Measurements on SrCO3 (Pnma) find a bulk modulus of 64 GPa (Brillouin scattering). According to SCAN, strontianite (SrCO3) [Pnma] has a bulk modulus B of 66 GPa.

At the PBE level, NbS2Cl2 [C2/m] (remark: it relaxed far from the starting structure) shows a ΔH_f of -1.07 eV/atom.